Computed values

## sillenite Bi12TiO20, r2SCAN-optimized structure
CAM-B3LYP results
calculated Eg^dir: 6.80 eV

## omeiite (OsAs2)
LDA results
calculated Eg^dir: 0.91 eV

## OsGe2 (C2/m)
HSEsol results
calculated Eg^dir: 0.85 eV

## SrGa2S4 (Fddd), r2SCAN-optimized structure
G0W0 from r²SCAN results
calculated Eg^dir: 4.66 eV

## filled skutterudite CeFe4P12 (Im-3), on the r2SCAN structure
HSE06 results
calculated Eg^dir: 1.51 eV
experiment: band gap = 0.15 eV (optical spectroscopy)

## MgAl2O4 spinel (Fd-3m), r2SCAN-optimized structure
r²SCAN0 results
calculated Eg^dir: 8.44 eV

## K2CuIn3Se6 (C2/c), geometry: r2SCAN-rVV10
B3LYP results
calculated Eg^dir: 2.12 eV

## Cs2Hg3I8 (Cm), on the r2SCAN+rVV10 structure
HSE06 results
remark: it relaxed far from the starting structure
calculated Eg^dir: 2.61 eV